DFT results

HSE06 hybrid DFT run on aluminium titanate in Cmc2_1, #36, Si substituting for Al (site 1 of 2), 1 in 12 finished: theoretical widest gap near the Fermi level = 3.743 eV, theoretical gap between filled and empty levels = 1.048 eV, net spin moment of the cell = 1 μB, largest spin moment on one atom = 0.839 μB
LC-ωPBE run on Al3Ga4P7 in Imm2, #44 finished: theoretical widest gap near the Fermi level = 6.602 eV, theoretical gap between filled and empty levels = 6.602 eV
HSE06 hybrid DFT run on TiSi6C7 in Imm2, Ge substituting for Si (site 1 of 3), 16.7% Ge finished: theoretical widest gap near the Fermi level = 1.844 eV, theoretical gap between filled and empty levels = 1.844 eV
r²SCAN+D3(BJ)-ATM run on Ba3VO5 in I4/mcm (remark: doubtful) finished: theoretical widest gap near the Fermi level = 1.831 eV
HSE06 hybrid DFT run on Fe3Li3Cs3AsS5 in P1, #1, middle pair (remark: doubtful) finished: theoretical widest gap near the Fermi level = 0.990 eV
HSE06 hybrid DFT run on La2NiTiO6 in R-3, neutral Ni-on-La antisite, 30-atom cell (remark: not the ground state) finished: theoretical widest gap near the Fermi level = 3.070 eV, theoretical gap between filled and empty levels = 0.279 eV, net spin moment of the cell = 7 μB, largest spin moment on one atom = 1.732 μB
HSE06 hybrid DFT run on CaTlBr3, In substituting for Ca in a sheet, 1 in 6 finished: theoretical widest gap near the Fermi level = 1.989 eV, theoretical gap between filled and empty levels = 0.890 eV, net spin moment of the cell = 1 μB, largest spin moment on one atom = 0.392 μB
PBEsol+D3(BJ) run on ordered In0.5Al0.5P0.25As0.75 in Pmm2, #25, Ge substituting for P, 1 in 4 finished: theoretical widest gap near the Fermi level = 0.686 eV, theoretical gap between filled and empty levels = 0.000 eV
HSE06 hybrid DFT run on Al2ZnGeN4 in I-42m, #121, S substituting for N, 1 in 20 finished: theoretical widest gap near the Fermi level = 3.451 eV, theoretical gap between filled and empty levels = 0.000 eV
HSE06+D3(BJ) run on gamma-gallium(II) selenide in R3m, #160, Au substituting for Ga (site 1 of 2), 1 in 14 finished: theoretical widest gap near the Fermi level = 0.811 eV, theoretical gap between filled and empty levels = 0.441 eV [measured: undoped GaSe (R3m): band gap 2.1 eV (Photoluminescence)]
GW (G0W0@HSE06) run on Co2CaP2 in P3_221, #154, As substituting for P, 16.7% As (remark: doubtful) finished: theoretical widest gap near the Fermi level = 0.673 eV, theoretical gap between filled and empty levels = 0.673 eV
HSE06 hybrid DFT run on AlGa2B2As5 in R3m, #160 finished: theoretical widest gap near the Fermi level = 0.921 eV, theoretical gap between filled and empty levels = 0.921 eV
WC run on TeAsCl, neutral As on the Te site in a sheet, 36-atom cell finished: theoretical widest gap near the Fermi level = 1.613 eV, theoretical gap between filled and empty levels = 0.000 eV
HSE06 hybrid DFT run on Cd3S2Se in R3, #146, Cl substituting for Se (site 2 of 2), 1 in 4 finished: theoretical widest gap near the Fermi level = 1.582 eV, theoretical gap between filled and empty levels = 0.000 eV
DFT (PBEsol) run on bismuth orthotantalate in P-1, #2, Lu substituting for Bi (site 2 of 2), 1 in 4 finished: theoretical widest gap near the Fermi level = 3.008 eV, theoretical gap between filled and empty levels = 3.008 eV [measured: undoped BiTaO4 (P-1): band gap 2.77 eV (powder, UV-visible diffuse reflectance)]
vdW-DF-C09 run on Pt2RbSe3 in R-3m, #166, S substituting for Se, 1 in 12 finished: theoretical widest gap near the Fermi level = 1.014 eV, theoretical gap between filled and empty levels = 1.014 eV
HSE06 hybrid DFT run on BN in F-43m finished: theoretical widest gap near the Fermi level = 5.803 eV, theoretical gap between filled and empty levels = 5.803 eV [measured: band gap 6.3 eV (zincblende, single crystal, indirect, band edge emission)]
PBE0 run on AgAuK2O4 in Pm, #6 finished: theoretical widest gap near the Fermi level = 3.137 eV, theoretical gap between filled and empty levels = 3.137 eV
HSE06+D3(BJ) run on YPSe4 in P-1, S substituting for Se (site 1 of 4), 1 in 16 finished: theoretical widest gap near the Fermi level = 2.077 eV, theoretical gap between filled and empty levels = 2.077 eV
GW (G0W0@PBEsol) run on ordered Zr0.75Ti0.25O2 in I-42m, #121, neutral Ti on the Zr site (8-fold site), 24-atom cell finished: theoretical widest gap near the Fermi level = 4.067 eV, theoretical gap between filled and empty levels = 4.067 eV
DD-PBE0 run on Al3GaIn2As6 in P1, #1, Tl substituting for Al (site 2 of 3), 1 in 12 finished: theoretical widest gap near the Fermi level = 1.124 eV, theoretical gap between filled and empty levels = 1.124 eV
vdW-DF-cx run on chalcopyrite magnesium silicon diphosphide in I-42d, #122, Nb substituting for Mg, 1 in 10 finished: theoretical widest gap near the Fermi level = 0.941 eV, theoretical gap between filled and empty levels = 0.000 eV [measured: undoped MgSiP2 (I-42d): band gap 2.2 eV]
RS-DDH run on Rb2CdNiF6 in Fm-3m (remark: not the ground state) finished: theoretical widest gap near the Fermi level = 7.359 eV, theoretical gap between filled and empty levels = 7.359 eV, largest spin moment on one atom = 1.814 μB
HSE06 hybrid DFT run on magnesium selenate in Pnma, #62, Ba substituting for Mg, 1 in 8 finished: theoretical widest gap near the Fermi level = 5.641 eV, theoretical gap between filled and empty levels = 5.641 eV